Computed values

InGeI3 in #63, neutral I vacancy (site 2 of 2), 30-atom simulation cell; DFT-PBEsol; calculated largest Eg near the Fermi energy: 1.159 eV; calculated energy gap between occupied and unoccupied states: 0.000 eV
intermetallic AuAg3In in #160, Zn substitutional on In, 1 of 7 replaced; DFT-PBEsol (remark: doubtful); substitution energy E_sub: -0.37 eV
CsAg2Br2Cl in #40; SevenNet-l3i5 (machine-learned potential); V/N: 36.0 A^3/atom
ordered AlP0.125As0.625Sb0.25 in #8, neutral Sb vacancy (site 1 of 2), 48-atom simulation cell; DFT-HSE06; average outward movement of the atoms coordinating the defect site: -0.372 Å; greatest distance moved by any host atom: 0.537 Å
LaFeSn3 in I4mm, (100) surface, 9.3 Å film; DFT-HSE06 (remark: doubtful: it includes the strain energy of another functional's geometry); surface energy γ: 0.02 J/m^2
NiCuSb2 (nickel copper antimonide) in #164; MACE-MPA-0 (machine-learned potential); V/N: 18.7 A^3/atom [measured: volume 18.26 Å³/atom (diffraction)]
SrGe2I3Br3 in Cm; r2SCAN+rVV10; directional harmonic mean hole mass ⟨1/mh*⟩⁻¹: 0.983 m_0; excess enthalpy over a mechanical mixture of C2/m SrGe2Br6 and C2/m SrGe2I6: 1.961 meV/atom
intermetallic Ta3Mo8 in #12, W substitutional on Ta (site 2 of 2), 1 of 9 replaced; optPBE-vdW; D(E) averaged from about 0.4 eV below to about 0.4 eV above EF: 0.514 states/eV per atom
intermetallic TiHf5Zr3 in #189; OFR2; calculated bandgap: 0.00 eV
Ca3RhGa3Ge2 (calcium rhodium gallium germanide) in #189, (10-10) face, 5.9 Å thin film; BEEF-vdW (remark: doubtful: it includes the strain energy of another functional's geometry); surface energy γ: 0.90 J/m^2
Y2Sb (yttrium antimonide) in #129, (001) face, 8.4 Å thin film; DFT-PBEsol; D(E) averaged from about 0.2 eV below to about 0.2 eV above EF: 0.860 states/eV per atom
La2Pd3AuSb4 in P-4m2, neutral Sb vacancy (site 1 of 3), 30-atom cell; DFT-HSE06; D(E) averaged from about 0.4 eV below to about 0.4 eV above EF: 0.308 states/eV per atom
intermetallic CoNi4 in #87, (001) face, 3.5 Å thin film; PBEsol+SOC; D(E) averaged from about 0.2 eV below to about 0.2 eV above EF: 1.588 states/eV per atom; maximum spin magnetic moment on a single atom: 1.913 μB; largest orbital moment magnitude on any atom: 0.093 μB
Ta3Au in P4/mmm, (110) surface, 4.8 Å film; DFT-HSE06; D(E) averaged from about 0.2 eV below to about 0.2 eV above EF: 0.626 states/eV per atom
alpha-NiMoO4 in C2/m; r2SCAN+rVV10; maximum spin magnetic moment on a single atom: 1.659 μB [measured: ordered moment 1.62 μB (for Ni, 1.5 K, neutron powder diffraction)]
intermetallic MnFe3PtPd, (110) film, ~8 Å thick, indexed on the ordered crystal's axes, outermost Mn replaced by Ti; DFT-PBEsol (remark: doubtful); work function Φ: 4.89 eV